In the lab, ZrNiSn (F-43m) shows a density of 7.81 g/cm³ (MgAgAs type, X-ray density, X-ray powder diffraction). Within r2SCAN meta-GGA, half-Heusler ZrNiSn in F-43m is found to have a crystal density of 7.81 g/cm^3 and a cohesive energy per atom of 5.29 eV per atom.
Within DFT (PBE), the (001) facet of monoclinic CaTa3Mo2N4 in P2_1/m is found to have a work function Φ of 2.1 eV.
The (130) facet of monoclinic RaNiSi in C2/m (spin-unpolarized) was studied in r2SCAN meta-GGA, where its surface energy equals 0.7 J m-2.
In the lab, YTe (Fm-3m) shows a volume of 28.57 Å³/atom (diffraction). Within DFT (PBE), rock-salt YTe is found to have a volume per atom of 29 Å³ per atom.
Within r2SCAN ΔSCF energy and orbital transition dipole, with a fixed refractive index, hBN:C,O,Be [C_B at (-1,0), (1,2) + C_N at (0,1), (1,1) + O_N at (-1,1) + Be_B at (-1,1), strain ε = (+2.5%, +2.5%)] is found to have an inverse radiative decay rate of 10.8 ns.
Within r2SCAN meta-GGA, K2Li3InO4 in Ibam is found to have a volume per atom of 14 Å³ per atom.
Within DFT (PBE), BaTh2Ir3 in Cmcm is found to have a magnetic moment of 0.0 μB per atom.
Within r2SCAN+rVV10, trigonal TlLaO2 in P-3m1 is found to have a crystal density of 8.15 g/cm^3 and a cohesive energy per atom of 5.64 eV per atom.
Within HSE06 hybrid DFT, tetragonal CuGaI4 in I-4 is found to have a calculated minimum direct energy gap of 2.91 eV.
Within r2SCAN+rVV10, MoSi2-type Ti2Pd in I4/mmm is found to have a crystal density of 7.09 g/cm^3, an energy relative to the most stable decomposition products of -31 meV per atom, a cohesive energy per atom of 5.21 eV per atom and an electronic DOS g(EF) of 0.57 per eV per atom.
orthorhombic NaBOTe in Cmc2_1 was studied in HSE06 hybrid DFT, where its calculated minimum direct energy gap equals 2.44 eV.
zinc-doped GaAs with a dopant concentration of 10^19 cm⁻³, annealed at 450 °C after growth at 850 °C, an anion share of 0.5 and a hydrogen partial pressure of 10^−1 bar was studied in HSE (33% exact exchange) with PBEsol spin-orbit shift, where its acceptor level measured from the valence-band edge equals 0.0236 eV.
Within r2SCAN+rVV10, LiBi3O6 in R3 is found to have an E_form of -1.3 eV per atom.
Within r2SCAN meta-GGA, cubic HoRh3C in Pm-3m (remark: 4f levels left out) is found to have a calculated bandgap energy of 0.0 eV.
Within r2SCAN meta-GGA, rhombohedral CaZn25OS25 in R3 is found to have an E_form of -1.0 eV per atom.
HfZrBr4Cl4 in P2/c was studied in r2SCAN+rVV10, where its E_form equals -1.9 eV per atom.
Within r2SCAN meta-GGA, BaBe4O5 in C2/m is found to have a volume per atom of 9 Å³ per atom.
type-A epitaxial NiSi2 on 3 × 10²⁰ cm⁻³ doped Si with 1/3 aluminum occupancy in plane 1 was studied in DFT (PBEsol), where its depth of the Fermi level in the slab's own bands equals 0.0024 eV.
Within r2SCAN+rVV10, Eu2NiRhI in P-6m2 is found to have a degree of elongation of the equilibrium particle shape of 1, a degree of flatness of the equilibrium particle shape of 1.88, a surface area fraction of the dominant form on the equilibrium crystal shape of 36 %, a Wulff-shape surface energy Σγ_hkl A_hkl/ΣA_hkl of 0.83 J m-2, a nanoparticle formation energy (size 5 nm) of -0.667 eV per atom and a particle sphericity from the Wulff construction of 0.88.
orthorhombic Li4Ba3As4 in Immm was studied in r2SCAN+rVV10, where its volume per atom equals 24 Å³ per atom.
When CeNi3 (P63/mmc) is measured, the volume is 14.80 Å³/atom (diffraction). rhombohedral CeNi3 in R-3m was studied in r2SCAN meta-GGA, where its volume per atom equals 14 Å³ per atom.
Within VASP (PBEsol), strained Si (ε = −0.6%) doped to N_Ga = 2 × 10¹³ cm⁻³ (remark: the next with an even envelope) is found to have an energy separation to the next level of 15.4 meV.
Within r2SCAN meta-GGA, the (0001) facet of hexagonal CsThAu4 in P6/mmm is found to have a surface energy of 0.4 J m-2.
orthorhombic Zr2Pt2GaSb in Pmc2_1 was studied in r2SCAN meta-GGA (remark: the magnetic order is undecided), where its largest atomic magnetic moment equals 0.14 Bohr magnetons, its spontaneous magnetization equals 0.05 T, its abs(P(EF)) equals 27 % and its energy change from FM to the most stable non-FM ordering equals 1 meV per magnetic atom.